Crystal & Space group & Case & experiment & Functional & Remark & Result \\
\hline
TlInSSe & P4/mmm & +1.2% biaxial strain in the (100) plane & - & DFT-PBE & - & computed band gap 0.00 eV \\
CdNiO4 & Imma, #74 & - & - & PBE+U & - & computed minimum direct energy gap 0.404 eV \\
CdHg6Li & P4/mmm, #123 & - & - & AM05 & - & formation enthalpy -0.20 eV atom⁻¹ \\
Mg2SSe6Si & - & isolated sheet & - & revPBE & doubtful: it includes the strain energy of another functional's geometry & formation enthalpy -0.51 eV atom⁻¹ \\
Hg2Se2TeZn & Immm, #71 & - & - & PET-OMat-S (machine-learned potential) & without LO-TO splitting & highest-frequency Γ mode without LO–TO splitting 126 cm-1 \\
TaNbO4 & Cmmm & at 2.5 GPa & - & DFT-PBEsol & - & unit-cell edge length a 6.951 Å; unit-cell parameter b 6.960 Å; c lattice constant 2.869 Å; ρ 8.083 g/cm3; average nearest-neighbour interatomic distance 2.005 Å; min. Nb–1NN distance 2.018 Å \\
HfV3O8 & C2/m & - & - & PET-OMat-S (machine-learned potential) & - & Voigt–Reuss–Hill shear modulus 107.6 GPa; polycrystalline Young's modulus (Hill) 277.4 GPa; Poisson's ratio from the Hill-averaged bulk and shear moduli 0.289; vL (polycrystal) 7.884 km s⁻¹; speed of sound (shear waves, polycrystal) 4.296 km s⁻¹; Debye temperature ΘD from the average sound velocity 643.5 K \\
TiO2 & P3221 & +2.4% biaxial strain in the (11-20) plane, other dimensions held & unstrained TiO2 (anatase, I41/amd): hole mass 0.8 m_e & DFT-PBEsol & doubtful & mh* (harmonic average over directions) 1.705 m₀ \\
FeMnSe2 & P-3m1, #164 & -0.8% [0001] uniaxial strain & - & DFT-PBE & - & total magnetic moment per atom 1.25 μB per atom \\
As2Ba2Ca & Cmc21, #36 & +3.6% (001) biaxial strain & - & PET-MAD-S 1.6 (machine-learned potential) & - & strain energy per atom 15.86 meV atom⁻¹; average in-plane stress (σxx + σyy)/2 (tensile > 0) 1.853 GPa \\
H2LiO2P & C2/m, #12 & - & a = 9.356, b = 5.311, c = 6.543 Å (293 K, on the paper's own axes) & PBE+D3(BJ) & - & unit-cell edge length a 9.440 Å; unit-cell parameter b 5.250 Å; c lattice constant 6.189 Å; ρ 1.659 g/cm3; average nearest-neighbour interatomic distance 1.536 Å; lattice parameter β (conventional cell) 110.1 degrees \\
loellingite iron diarsenide & - & - & - & RPBE & - & computed minimum direct energy gap 0.439 eV \\
beta-Si3N4 & P63/m & - & volume 10.40 Å³/atom (295 K, diffraction) & DFT-r2SCAN & - & volume 10.4 Å³ per atom \\
ordered PdGe0.5Si0.5 & Pmn21, #31 & +2% [010] uniaxial strain & - & DFT-PBE & - & average DOS within approximately ±0.2 eV of the Fermi level 0.258 states/eV per atom; strain energy per atom 2.095 meV atom⁻¹; applied uniaxial stress (σ > 0 for tension) 2.111 GPa \\
HfMoN3Ti & P3m1, #156 & - & - & DFT-r2SCAN & doubtful: it includes the strain energy of another functional's geometry & formation enthalpy -1.38 eV atom⁻¹ \\
MgSiO3 (magnesium metasilicate) & C2/m, #12 & +2.25% [010] uniaxial strain & unstrained MgSiO3 (Pbca): volume 10.43 Å³/atom (diffraction) & DFT-PBE & - & volume 10.5 Å³ per atom \\
ZrSn2PtSe8 & - & sheet, +2.25% biaxial strain in its plane & - & DFT-r2SCAN & - & EA 5.60 eV \\
F2O5Pb3Sc2 & I4/mmm, #139 & - & - & SevenNet-l3i5 (machine-learned potential) & - & formation enthalpy -2.40 eV atom⁻¹ \\
ordered ZnSe0.75Te0.25 & P3m1, #156 & - & - & DFT-PBEsol & - & computed minimum direct energy gap 0.481 eV \\
CNZr2 & C2/c, #15 & - & - & DFT-PBEsol & - & formation enthalpy -1.50 eV atom⁻¹ \\
cubic BAs & F-43m & +1.12% shear strain between [001] and [110] & - & GFN1-xTB (tight binding) & - & strain energy per atom 0.793 meV atom⁻¹; shearing stress 1.725 GPa \\
ordered W0.5Mo0.5Se2 & P-6m2, #187 & -0.75% [0001] uniaxial strain & - & DFT (LDA) & - & strain energy per atom 0.290 meV atom⁻¹; applied uniaxial stress (σ > 0 for tension) -0.427 GPa \\
antifluorite sodium sulphide & Fm-3m, #225 & +0.8% (001) biaxial strain & - & RPBE & without LO-TO splitting & highest-frequency Γ mode without LO–TO splitting 193 cm-1 \\
BiNaO6Sn2 & P4/mmm, #123 & - & - & WC & - & conduction-band effective mass 0.35 m₀ \\